PBE+D3(BJ) predicts that Pt2SeSTe2 (P3m1) (2 + 2 superlattice) has an E_form of -0.4 eV atom⁻¹.
optB86b-vdW predicts that CdZn3S2Te2 (P3m1) has an E_form of -0.5 eV atom⁻¹.
r²SCAN gives MgAu3 (P63/mmc, hexagonal) an E_form of -0.4 eV atom⁻¹.
PBE+D3(BJ) predicts that ordered Ba0.5Sr0.5CaNCl (R3m, rhombohedral) (1:1 superlattice) (remark: doubtful: it includes the strain energy of another functional's geometry) has an E_form of -1.8 eV atom⁻¹.
r²SCAN gives A15 Mo3Al an E_form of -0.3 eV atom⁻¹.
PET-OMat-S (machine-learned potential) gives HfSiC2 (P63mc, hexagonal) an E_form of -0.1 eV atom⁻¹.
MACE-MPA-0 (machine-learned potential) gives ordered W0.5Mo0.5PAs (Cm, monoclinic) an E_form of -0.3 eV atom⁻¹.
GGA-PBEsol gives Ca4AsPO (I4mm, tetragonal) (1:1 superlattice) an E_form of -1.7 eV atom⁻¹.
GGA-PBE predicts that ordered NbAs0.5P0.5 (Imm2, orthorhombic) has an E_form of -0.9 eV atom⁻¹.
DFT-LDA gives Nb2Mo2W2IrPt (P1, triclinic) (2:2 superlattice) an E_form of -0.2 eV atom⁻¹.
r²SCAN gives LaScAl2O6 (P4/mmm) (1 + 1 superlattice) an E_form of -3.4 eV atom⁻¹.
PET-MAD-S 1.6 (machine-learned potential) gives InGaPBi (P3m1, trigonal) an E_form of 0.0 eV atom⁻¹.
DFT-LDA predicts that Ti2SiPb (Pmmm) (remark: doubtful: the cell's symmetry or starting geometry may have kept it from a lower structure) has an E_form of -0.2 eV atom⁻¹.
DFT-LDA gives Heusler Co2FeGe (remark: doubtful: it includes the strain energy of another functional's geometry) an E_form of -0.1 eV atom⁻¹. As measured, it has a formation enthalpy of -46 kJ/mol (give or take 0.022, at 298 K, by direct synthesis calorimetry).
r2SCAN+D3(BJ) gives a 2D form of InTe an E_form of -0.4 eV atom⁻¹.
PET-MAD-S 1.6 (machine-learned potential) predicts that Cs2Cd2Br3Cl3 (R-3m) (2 + 2 superlattice) has an E_form of -1.7 eV atom⁻¹.
r²SCAN predicts that TaVNbCN2 (Amm2, orthorhombic) (1:1 superlattice) has an E_form of -0.9 eV atom⁻¹.
PET-MAD-S 1.6 (machine-learned potential) predicts that Ga3AlAs4 (Amm2) has an E_form of -0.5 eV atom⁻¹.
r²SCAN predicts that NiCuAl2 (P4/mmm, tetragonal) (remark: doubtful: it includes the strain energy of another functional's geometry) has an E_form of -0.5 eV atom⁻¹.
r²SCAN gives ordered NiSe0.5Te0.5 (P-6m2, hexagonal) (remark: doubtful: it includes the strain energy of another functional's geometry) an E_form of -0.2 eV atom⁻¹.
PET-MAD-S 1.6 (machine-learned potential) gives ordered In0.25Ga0.25Al0.5As0.25P0.5Sb0.25 (Pm, monoclinic) (2:2 superlattice) an E_form of -0.4 eV atom⁻¹.
DFT-LDA predicts that PtPdSi (I-4m2) has an E_form of -0.7 eV atom⁻¹.
LAK predicts that LiAg2Ge (Fm-3m, cubic) (remark: doubtful: it includes the strain energy of another functional's geometry) has an E_form of 0.0 eV atom⁻¹.
r²SCAN gives CdHg2Zn3Se3S3 (Cm, monoclinic) (2:2 superlattice) an E_form of -0.6 eV atom⁻¹.
r²SCAN gives Mo6AlIr (Pm-3, cubic) (1:1 superlattice) an E_form of -0.2 eV atom⁻¹.